DFT results

PBEsol gives A15 Zr3Au an electronic density of states near the Fermi level (within about 0.2 eV) of 1.071 states/eV per atom.
r2SCAN predicts that MoPdNi2Ge2 (P4mm, No. 99) has an electronic density of states near the Fermi level (within about 0.2 eV) of 0.801 states/eV per atom.
LDA predicts that Ca2ScMoO6 (C2/m, No. 12) has an electronic density of states near the Fermi level (within about 0.2 eV) of 0.396 states/eV per atom.
Experiment gives NbCo2Al (Fm-3m) at ambient pressure an ordered moment of 0.67 μB (for Co). PBEsol+SOC gives Heusler NbCo2Al (Fm-3m) (at 4 GPa) an electronic density of states near the Fermi level (within about 0.2 eV) of 0.412 states/eV per atom, a largest local spin magnetic moment μ_spin of 0.978 Bohr magnetons and a maximum absolute site-resolved orbital moment m_orb of 0.034 Bohr magnetons.
vdW-DF-C09 predicts that TaRu4Au (F-43m) (on the lattice of TaFe4Au) has an electronic density of states near the Fermi level (within about 0.2 eV) of 1.008 states/eV per atom.
SCAN predicts that Ge2C3 (R3m, No. 160) (under 2 GPa) has an electronic density of states near the Fermi level (within about 0.2 eV) of 0.136 states/eV per atom.
r2SCAN predicts that Mo6SnGa (P4/mmm, No. 123) has an electronic density of states near the Fermi level (within about 0.2 eV) of 0.811 states/eV per atom, a Voigt–Reuss–Hill shear modulus of 54.30 GPa, a VRH-averaged elastic modulus E of 150.9 GPa, an elastic modulus C11 of 370.8 GPa, an elastic modulus C12 of 103.1 GPa and an elastic modulus C13 of 209.6 GPa.
PBEsol predicts that Cu2ZnGeSe3Te (Cm, No. 8) has an electronic density of states near the Fermi level (within about 0.2 eV) of 0.072 states/eV per atom.
rVV10 predicts that Cu3AsTe4 (I-42m, No. 121) (+4.5% shear, axes [110] and [001]) has an electronic density of states near the Fermi level (within about 0.2 eV) of 0.408 states/eV per atom.
vdW-DF3-opt2 gives Ti5Pd (P4/mmm, No. 123) (+0.8% axial strain in the [001] direction) an electronic density of states near the Fermi level (within about 0.2 eV) of 1.285 states/eV per atom.
r2SCAN predicts that ZrNb3Si2 (Fmm2, No. 42) has an electronic density of states near the Fermi level (within about 0.2 eV) of 0.626 states/eV per atom.
r2SCAN+D3(BJ)-ATM gives Hf3Al (Pm-3n) an electronic density of states near the Fermi level (within about 0.2 eV) of 0.904 states/eV per atom.
PBEsol gives NdIrSb (I4_1md, No. 109) an electronic density of states near the Fermi level (within about 0.2 eV) of 2.066 states/eV per atom, an electron spin polarization in an energy window around EF of 78.18 % and a largest local spin magnetic moment μ_spin of 2.995 Bohr magnetons.
optB88-vdW predicts that FeCoPtAu5 (Pmm2, No. 25) has an electronic density of states near the Fermi level (within about 0.2 eV) of 0.652 states/eV per atom, an electron spin polarization in an energy window around EF of -53.31 % and a largest local spin magnetic moment μ_spin of 2.938 Bohr magnetons.
rev-vdW-DF2 predicts that V2Al (I4/mmm, No. 139) (in the Nb2Al lattice) has an electronic density of states near the Fermi level (within about 0.2 eV) of 1.289 states/eV per atom and a mean Fermi speed of 2.094 10⁵ m/s.
BEEF-vdW predicts that SrCu2F6 (C2/m, No. 12) has an electronic density of states near the Fermi level (within about 0.2 eV) of 0.330 states/eV per atom.
r2SCAN predicts that ordered Hf0.5Ti0.5SeTe (P3m1, No. 156) (under 1.5 GPa) has an electronic density of states near the Fermi level (within about 0.2 eV) of 0.266 states/eV per atom.
LDA gives TaMnPd6 (P4/mmm) an electronic density of states near the Fermi level (within about 0.2 eV) of 0.306 states/eV per atom, an electron spin polarization in an energy window around EF of 34.96 %, a largest local spin magnetic moment μ_spin of 3.729 Bohr magnetons, a magneto-crystalline anisotropy energy per atom (positive values indicate an easy axis) of -0.002 meV per atom, a magnetocrystalline anisotropy energy per unit volume (positive values favor an easy axis) of -0.023 MJ/m³ and an orbital contribution to the magnetic moment of the most magnetic element of 0.031 Bohr magnetons.
PBEsol gives Pd2NiPtGe2 (P-4m2) an electronic density of states near the Fermi level (within about 0.2 eV) of 0.189 states/eV per atom.
BLYP gives Ba2IrZnSe6 (Fm-3m) an electronic density of states near the Fermi level (within about 0.2 eV) of 1.480 states/eV per atom.
mBEEF gives TiWCo2Si4 (P2/m, No. 10) an electronic density of states near the Fermi level (within about 0.2 eV) of 0.488 states/eV per atom, an electron spin polarization in an energy window around EF of 4.65 % and a largest local spin magnetic moment μ_spin of 0.610 Bohr magnetons.
MS-PBEl predicts that KOsOBr4 (C2/m, No. 12) (-2.4% axial strain in the [001] direction) has an electronic density of states near the Fermi level (within about 0.2 eV) of 0.935 states/eV per atom.
As measured, AuSn (P63/mmc) has a Young's modulus of 71 GPa (δ, bulk specimen, resonance). PBEsol predicts that δ-AuSn (P6_3/mmc, No. 194) has an electronic density of states near the Fermi level (within about 0.2 eV) of 0.321 states/eV per atom, a mean Fermi speed of 11.41 10⁵ m/s, a Voigt–Reuss–Hill shear modulus of 23.41 GPa, a VRH-averaged elastic modulus E of 64.66 GPa, an elastic modulus C11 of 111.0 GPa and an elastic modulus C12 of 82.99 GPa.
LDA gives Ti2Cu7 (C2/m, No. 12) an electronic density of states near the Fermi level (within about 0.2 eV) of 0.750 states/eV per atom.